Crystal  Symmetry  Case  Method  Remark  Result  lab value
Heusler Ni2VSn  Fm-3m  -  PBE+D3  -  formation energy -0.15 eV per atom  -
defect chalcopyrite zinc indium telluride  -  -  PBEsol  -  lattice constant a 6.109 Å; lattice constant c 12.310 Å  a = 6.122, c = 12.24 Å (defect chalcopyrite, 298 K)
TmFeO3 (thulium orthoferrite)  Pnma  -  PBE+D3  -  volume 10.9 Å³ per atom  volume = 11.10 Å³/atom (diffraction)
theta-copper dialuminide  I4/mcm  -  vdW-DF2  -  formation energy -0.13 eV per atom  formation enthalpy = -40.2 kJ/mol (θ)
PbTl4Te3  I4/mcm  -  HSEsol  -  computed band gap 0.19 eV  band gap = 0.19 eV (tetragonal, single crystal, ellipsometry / UV-vis diffuse reflectance)
YPtSb  F-43m  -  rev-vdW-DF2  -  volume 23.8 Å³ per atom  volume = 23.05 Å³/atom (diffraction)
B1 lead monosulfide  -  structure relaxed with r2SCAN+rVV10  HSE06  on the structure from r²SCAN+rVV10, of the electrons alone, at long wavelengths  refractive index 3.65; birefringence 0.000  refractive index = 3.91
K2CrO4  Pnma  -  r²SCAN  -  lattice constant a 7.633 Å; lattice constant b 5.860 Å; lattice constant c 10.346 Å  a = 5.92 Å (oP28, on the paper's own axes)